Computed values

When the (11-20) surface plane of La2Cu2GeSn (P-6m2) (d_slab = 4.4 Å) is calculated with DFT (PBEsol), the theoretical band gap is 0.0 eV.
We ran r2SCAN meta-GGA on the (001) surface plane of CeAgSi2 (cerium silver silicide) (Cmcm) (d_slab = 8.3 Å) and found that its theoretical band gap is 0.0 eV.
We ran HSE06 hybrid DFT on the (11-20) surface plane of HfZr2NbN4 (hafnium zirconium niobium nitride) (R-3m) (d_slab = 8.0 Å) and found that its theoretical band gap is 0.0 eV.
We ran HSE06+D3 on Al5GaSe6 (aluminum gallium selenide) (Cm) and found that its theoretical band gap is 2.0 eV.
We ran DFT (PBEsol) on the (101) surface plane of NdFe2Si2 (neodymium iron silicide) (I4/mmm) (d_slab = 7.3 Å) and found that its theoretical band gap is 0.0 eV.
When the (001) surface plane of Zr2Ti2C3 (zirconium titanium carbide) (C2/m) (d_slab = 10.5 Å) is calculated with HSEsol, the theoretical band gap is 0.0 eV.
When GaAl3BAs5 (R3m) is calculated with MS-PBEl, the theoretical band gap is 0.5 eV.
When the (10-10) surface plane of intermetallic MoPt5 (P-62m) (d_slab = 8.3 Å) is calculated with HSE06 hybrid DFT, the theoretical band gap is 0.0 eV.
We ran DFT-LDA on the (110) surface plane of BaSn2Te3 (barium tin telluride) (Pmc21) (d_slab = 8.2 Å) and found that its theoretical band gap is 1.1 eV.
When a free-standing 2D crystal of MgTe (magnesium telluride) (R-3m) (thickness 1 layer) is calculated with HSE12, the theoretical band gap is 4.0 eV. As measured, bulk MgTe (F-43m) has a band gap of 3.67 eV (2 K).
We ran HSE06 hybrid DFT on the (110) surface plane of intermetallic Ag9Cu (P4/mmm) (d_slab = 6.1 Å) and found that its theoretical band gap is 0.0 eV.
We ran DFT (PBEsol) on In2Ga2As3Sb (Cm) and found that its theoretical band gap is 0.0 eV.
When La3ScH4I8 (Imm2) is calculated with rVV10, the theoretical band gap is 2.3 eV.
We ran HSE06 hybrid DFT on the (100) surface plane of W2NiP3 (tungsten nickel phosphide) (C2/m) (d_slab = 6.1 Å) and found that its theoretical band gap is 0.0 eV.
When Pb2Hg2SeS3 (P3m1) is calculated with DFT (PBEsol), the theoretical band gap is 0.5 eV.
We ran HSEsol on the (100) surface of Zr2NbSi2 (P4/mbm) (10.3 Å film) and found that its theoretical band gap is 0.0 eV.
We ran HSE06 hybrid DFT on the (010) surface of Cu2SiS3 (Imm2) (10.8 Å film) and found that its theoretical band gap is 1.4 eV. Measurements on bulk Cu2SiS3 (Cc) find a band gap of 2.56 eV (powder).
When the (111) surface plane of Sc6Ga2N (scandium gallium nitride) (Fm-3m) (d_slab = 20.1 Å) is calculated with HSEsol, the theoretical band gap is 0.0 eV.
We ran HSE06 hybrid DFT on the (11-20) surface plane of Na3LaCl6 (sodium lanthanum chloride) (R-3) (d_slab = 7.0 Å) and found that its theoretical band gap is 6.2 eV.
We ran HSE06 hybrid DFT on intermetallic Cu7Zn2Ga2 (Imm2) and found that its theoretical band gap is 0.0 eV.
We ran HSE06 hybrid DFT on NaRhSe2 (sodium rhodium selenide) (R-3m) and found that its theoretical band gap is 1.6 eV.
When SnGe2Si5 (P-42m) is calculated with rSCAN, the theoretical band gap is 0.4 eV.
We ran HSE06 hybrid DFT on the (110) surface plane of Be2SeTe (I-42d) (d_slab = 7.6 Å) and found that its theoretical band gap is 2.9 eV.
When intermetallic La3Rh2InGa2 (Amm2) is calculated with HSEsol, the theoretical band gap is 0.0 eV.
When a slab cut parallel to the (001) plane of YAgS2 (yttrium silver sulfide) (film thickness ~12 Å, plane indexed on the ordered lattice, Se replacing the outermost S atoms) is calculated with HSE06 hybrid DFT, the theoretical band gap is 2.7 eV.
We ran EV93 on MgCdHg4Zn2Te8 (Cm) and found that its theoretical band gap is 0.4 eV.
When the (001) surface plane of intermetallic Pd2In (Pnma) (d_slab = 4.1 Å) is calculated with HSE12s, the theoretical band gap is 0.0 eV.
When the (100) surface plane of intermetallic V4Ru4Ir5 (I4/m) (d_slab = 14.5 Å) is calculated with HSE06 hybrid DFT, the theoretical band gap is 0.0 eV.
We ran HSE06 hybrid DFT on WTiSiC3 (P3m1) and found that its theoretical band gap is 0.0 eV.
When the (100) surface of NbNi2 (Cmcm) (7.8 Å film) is calculated with r2SCAN meta-GGA, the theoretical band gap is 0.0 eV.
When intermetallic Co2Pd3Ni (P1) is calculated with HSE06 hybrid DFT, the theoretical band gap is 0.0 eV.
When a slab cut parallel to the (001) plane of intermetallic Pd4Au5 (around 12 Å thick, {100} surface in the parent cubic setting, substitutional Cu on the outermost Au sites) is calculated with HSE06 hybrid DFT, the theoretical band gap is 0.0 eV.